Calculated properties

1. half-Heusler SnPdZr, neutral Pd self-interstitial, 24-atom cell, from the pure elements: GGA-PBE formation energy 0.10 eV
2. AlCl3, Se-for-Cl substitution in a sheet, under +1% of biaxial strain in its plane, 16.7% Se: HSE06@PBE (remark: doubtful) ionization potential 7.58 eV
3. NaH in Fm-3m, (001) surface, 16.8 Å film: r²SCAN (remark: doubtful) shortest distance between two atoms 2.379 Å
4. Ta2PdS3Se3 in Cm, freestanding sheet, 1 layer: PBE+D3(BJ) mean distance to the nearest neighbour 2.449 Å, height between the outermost atoms 3.799 Å, lattice constant a 3.298 Å, lattice constant b 18.46 Å
5. CdI2-type MgI2, freestanding sheet, 2 layers: LDA (remark: doubtful: differences from other cells or methods may come from unequal k-meshes, smearings or other settings) mean electron effective mass 0.56 electron masses
6. AlIn6BN2P6 in Imm2: GGA-PBE (remark: doubtful) shear modulus (Hill average) 40.37 GPa, Young's modulus (Hill average) 103.5 GPa, Poisson's ratio (Hill average) 0.282, Vickers hardness (empirical estimate) 6.095 GPa, longitudinal speed of sound in a polycrystal 5.329 km/s, transverse speed of sound in a polycrystal 2.937 km/s
7. zincblende Sn0.5Ge0.5, In-for-Sn substitution, 12.5% In: LDA density of states within about 0.4 eV of the Fermi level 0.172 states/eV per atom
8. TiO2(B) in C2/m, (001) surface plane, 12.5 Å film: GGA-PBEsol electron affinity 4.43 eV [expt.: TiO2 (rutile, P42/mnm): electron affinity 4 eV]
9. TiWC2 in R-3m, neutral W-on-Ti antisite defect, 28-atom cell: LDA density of states within about 0.4 eV of the Fermi level 0.356 states/eV per atom
10. ordered Sn0.5Si0.5O2 in Cmmm, neutral Sn-site vacancy, 24-atom cell: LDA (remark: doubtful: the moment doesn't fit the electron count, so bands are partly filled on this k-mesh) net spin moment of the cell 0.954 μB, largest spin moment on one atom 0.134 μB
11. diamond (C), substitutional Si impurity, 1 in 54: LDA substitution energy 4.38 eV
12. (100) PdPtSi2 surface in Pmn21, 7.1 Å film: GGA-PBEsol density of states within about 0.2 eV of the Fermi level 0.381 states/eV per atom
13. MnPtSb in F-43m, (110) surface, 8.8 Å film: GGA-PBE work function 4.50 eV
14. Ga3AlSb4 in P3m1, (11-20) surface, 8.6 Å film: GGA-PBEsol surface energy 0.50 J/m²
15. MgC2 in I4/mmm, (001) surface, 14.1 Å film: SCAN electron affinity 4.57 eV
16. Sn3NbS6Se2 in P-3m1, Br-for-Se substitution, 1 in 6: PBE+D3(BJ) density of states within about 0.4 eV of the Fermi level 0.289 states/eV per atom
17. θ-Al2O3 in C2/m, N substituting for O (site 2 of 3), 8.33% N: HSE06@PBE (remark: doubtful) calculated widest gap near the Fermi level 3.450 eV [expt.: undoped Al2O3 (θ, C2/m): band gap 7.4 eV]
18. ordered MoSe1.5Te0.5 in P3m1, neutral Se-on-Te antisite defect, 24-atom cell, from the pure elements: r2SCAN+rVV10 (remark: doubtful: it includes the strain energy of another functional's geometry) formation energy -0.86 eV
19. Ta3Sb in Pm-3n: r²SCAN density of states within about 0.4 eV of the Fermi level 0.412 states/eV per atom, shear modulus (Hill average) 92.74 GPa, Young's modulus (Hill average) 241.0 GPa, elastic constant C11 389.0 GPa, elastic constant C12 105.7 GPa, elastic constant C44 69.40 GPa
20. HgPb2Sn in Cm: PET-OMAD-S (machine-learned potential) (remark: doubtful) volume 27.5 Å³ per atom
21. SbAs3N4, freestanding sheet: HSE (remark: doubtful) electron affinity 2.82 eV
22. cubic perovskite PbCsBr3: GLLB-SC hole mass (harmonic mean over directions) 0.201 m_e [expt.: PbCsBr3 (Pnma): hole mass 0.26 m_e (angle-resolved photoelectron spectroscopy)]
23. GaAlInYO6 in R3: r²SCAN calculated band gap 3.48 eV
24. (010) ZnMg2O3 surface in C2/m, 4.5 Å film: SevenNet-l3i5 (machine-learned potential) surface energy 1.83 J/m²
25. Sn6Mn6Y in P6/mmm: GGA-PBE formation energy -0.15 eV per atom
26. Al3Ga2InAsP5 in Cm: r²SCAN formation energy -0.57 eV per atom
27. Sn2Au7Rb4 in R-3m: PET-OMat-S (machine-learned potential) volume 31.8 Å³ per atom [expt.: volume 29.88 Å³/atom (diffraction)]
28. CoNiSi4 in C2/m, (100) surface, 18.7 Å film: GGA-PBE mean distance to the nearest neighbour 2.303 Å, distance between the film's outermost nuclei 16.91 Å, shortest distance between two atoms 2.267 Å
29. GeBi2Te4 in R-3m, sheet, 1 layer: PET-OMat-S (machine-learned potential) (remark: doubtful: it includes the strain energy of another functional's geometry) formation energy -0.18 eV per atom
30. YLaC2I2 in Cm, freestanding sheet, 2 layers: PBE+D3(BJ) cleavage energy 0.26 J/m²
31. Ga2Te2S in Cc: r2SCAN+rVV10 elastic Debye temperature 192.9 K
32. ordered GaSe0.5S0.5, freestanding sheet: r2SCAN+D3(BJ) (remark: doubtful) ionization potential 6.15 eV